Simulation summary

crystal & symmetry & system & measured & method & remark & result \\
\hline
AuBr & - & 2D sheet, under an in-plane biaxial strain of +1% & - & r2SCAN & without LO-TO splitting & highest-frequency Γ mode without LO–TO splitting 241 cm^-1 \\
B2 AlNi & Pm-3m & +4.5% biaxial strain in the (111) plane & unstrained AlNi (Pm-3m): volume = 11.96 Å³/atom (diffraction) & PBEsol & - & mean atomic volume 12.6 Å³/atom \\